Simulation summary

Formula & Space group & System & Method & Remark & Result & measured \\
\hline
Ge5STe4 & C2/m & - & GGA-PBEsol & - & G$_{Hill}$ 44.80 GPa; E$_{VRH}$ 107.1 GPa; Voigt-Reuss-Hill Poisson ratio ν$_{VRH}$ 0.195; polycrystalline longitudinal sound velocity 4.370 km/s; polycrystalline shear wave velocity 2.690 km/s; Debye temperature from elastic constants 305.1 K & - \\
half-Heusler HfRhBi & - & - & r²SCAN & - & electron effective mass m* 0.16 m_0 & - \\
MgYCuGa & F-43m & - & GGA-PBEsol & - & elastic tensor component C$_{44}$ 48.97 GPa; direction-averaged Drude plasma frequency 5.331 eV; ρ$_{0λ}$ averaged over transport directions 13.60 10⁻¹⁶ Ω m²; Voigt-Reuss-Hill Poisson ratio ν$_{VRH}$ 0.283; polycrystalline longitudinal sound velocity 4.729 km/s; polycrystalline shear wave velocity 2.599 km/s & - \\
ZnGa2SeSTe2 & P1 & (100) biaxial strain, ε = -1% & GGA-PBEsol & - & theoretical E$_{g}$ 1.3 eV & - \\
MoPt$_{2}$Al & P4/mmm, tetragonal & - & MACE-MPA-0 (machine-learned potential) & - & elastic tensor component C$_{44}$ 124.1 GPa; Voigt-Reuss-Hill Poisson ratio ν$_{VRH}$ 0.335; polycrystalline longitudinal sound velocity 4.835 km/s; polycrystalline shear wave velocity 2.408 km/s; Debye temperature from elastic constants 328.0 K & - \\
FeSi-type ruthenium monosilicide & P2$_{1}$3, cubic & +1% uniaxial strain along [110] & HSE06 & - & theoretical E$_{g}$ 0.7 eV & unstrained RuSi (P213): band gap 0.26 eV (electrical transport) \\
CoGaGe & P4/nmm, tetragonal & - & WC & - & DOS within ~0.4 eV of E$_{F}$ 0.471 states/eV per atom; spin polarisation near the Fermi level 6.64 %; largest single-site spin moment (m$_{max}$) 0.533 μB & - \\
barium metaniobate & C2/m, monoclinic & - & r²SCAN & - & V/N 16 Å³/atom & BaNb2O6 (P21/c): volume 13.86 Å³/atom (diffraction) \\
NaHgBiBr$_{3}$Cl$_{3}$ & P1, triclinic & - & r2SCAN+D4 & - & mean electronic dielectric constant ε$_{∞}$ 3.365; directionally averaged long-wavelength refractive index 1.835 & - \\
Pb$_{3}$Zn$_{2}$Se$_{2}$Te$_{3}$ & R3m, rhombohedral & on the lattice of Hg3Zn2Se2Te3 & PBE0 & - & theoretical E$_{g}$ 1.3 eV & - \\
CsScCdI$_{6}$ & P312, trigonal & - & HSE06 & - & enthalpy of formation -1.3 eV per atom & - \\
InAl$_{4}$P$_{4}$Sb & R3m, rhombohedral & -1.5% uniaxial strain along [11-20] & GGA-PBEsol & - & E(ε) − E(0) 1.707 meV per atom; longitudinal stress in uniaxial tension (+) or compression (−) -1.594 GPa & - \\
MnFe$_{2}$Co$_{3}$ & P4/mmm, tetragonal & +2.4% biaxial strain in the (110) plane & BLYP & - & theoretical E$_{g}$ 0.0 eV & - \\
CuSc$_{3}$As$_{2}$Te$_{2}$ & P$\bar{4}$m2, tetragonal & - & SevenNet-l3i5 (machine-learned potential) & - & enthalpy of formation -0.7 eV per atom & - \\
Ba$_{3}$MgC$_{4}$N$_{8}$ & R$\bar{3}$m, rhombohedral & - & GGA-PBEsol & - & hole effective mass (harmonic mean over directions) 1.068 m_0; G$_{Hill}$ 8.04 GPa; E$_{VRH}$ 23.06 GPa; elastic tensor component C$_{11}$ 83.92 GPa; elastic tensor component C$_{12}$ 39.95 GPa; elastic tensor component C$_{13}$ 43.79 GPa & - \\
Ag2InGaTe4 & I-4 & at 8 GPa & GGA-PBEsol & - & wavenumber of the lowest-lying optical phonon at the Brillouin zone centre (negative if imaginary) -25.55 cm-1 & - \\
InScAl$_{6}$N$_{8}$ & P3m1, trigonal & - & GW (G₀W₀@r2SCAN) & - & theoretical E$_{g}$ 2.9 eV & - \\
In2Ga3NAs4 & R3m & +3% biaxial strain in the (0001) plane, other dimensions held & r²SCAN & - & avg. NN distance r$_{NN}$ 2.377 Å; d$_{min}$(In–first shell) 2.429 Å; maximum distance from In to its first-shell neighbors 2.679 Å & - \\
Co$_{2}$HfSi$_{2}$ & Fmmm, orthorhombic & - & r²SCAN & - & V/N 13 Å³/atom & - \\
Ta6NiPt3 & Amm2 & - & r²SCAN & - & DOS within ~0.4 eV of E$_{F}$ 0.748 states/eV per atom; largest normal-mode wavenumber at the simulation cell's Brillouin-zone center 181.8 cm-1; excess enthalpy over a mechanical mixture of I4/mmm Ta$_{3}$Ni$_{2}$ and I4/mmm Ta$_{3}$Pt$_{2}$ 1.868 meV per atom & - \\
TaSi2 & Cmcm & - & MS0 & - & V/N 15 Å³/atom & TaSi2 (P6422): volume 14.47 Å³/atom (diffraction) \\
CsHO & Cmc2$_{1}$, orthorhombic & - & DD-r2SCANH & - & theoretical E$_{g}$ (direct) 7.491 eV & - \\
Co$_{2}$NiRu$_{5}$ & I4/mmm, tetragonal & - & r²SCAN & - & total magnetic moment per atom 0.4 μB per atom & - \\
TaAu & Pmmn & - & MACE-MPA-0 (machine-learned potential) & doubtful: it relaxed to a cell whose proportions differ from the given one's by over 8% & V/N 18 Å³/atom & - \\
Hf$_{2}$TaCN$_{2}$ & I4mm, tetragonal & on the lattice of Hf2ZrCN2 & GGA-PBEsol & - & product of resistivity and electron mean free path along the c direction 24.91 10⁻¹⁶ Ω m² & - \\
Cd$_{2}$MnS$_{3}$ & P6$_{3}$mc, hexagonal & +3% biaxial strain in the (11-20) plane & GGA-PBEsol & not the ground state & wavenumber of the lowest-lying optical phonon at the Brillouin zone centre (negative if imaginary) 25.76 cm-1 & - \\
InBrCl2 & P1 & - & SevenNet-l3i5+D3(BJ) (machine-learned potential) & - & V/N 29 Å³/atom & - \\
LaIr & P6$_{3}$/mmc, hexagonal & - & r²SCAN & - & basal-plane ρλ 28.50 10⁻¹⁶ Ω m²; product of resistivity and electron mean free path along the c direction 24.02 10⁻¹⁶ Ω m² & - \\
Nb$_{2}$VMn$_{3}$ & P4/mmm, tetragonal & +3% biaxial strain in the (110) plane & r²SCAN & - & V/N 14 Å³/atom & - \\
WO3 & P4/nmm & +3% shear strain between [001] and [110] & GGA-PBEsol & - & theoretical E$_{g}$ 0.6 eV & unstrained WO3 (monoclinic, P21/c): band gap 2.8 eV \\
WNi$_{4}$ & I4/m, tetragonal & +2.4% uniaxial strain along [110], other dimensions held & MS-PBEl & - & DOS within ~0.2 eV of E$_{F}$ 0.934 states/eV per atom & - \\
HfZrTi$_{2}$Ni$_{4}$Ge$_{4}$ & Pm, monoclinic & +3.38% shear strain between [010] and [001] & HSE06 & - & theoretical E$_{g}$ 0.7 eV & - \\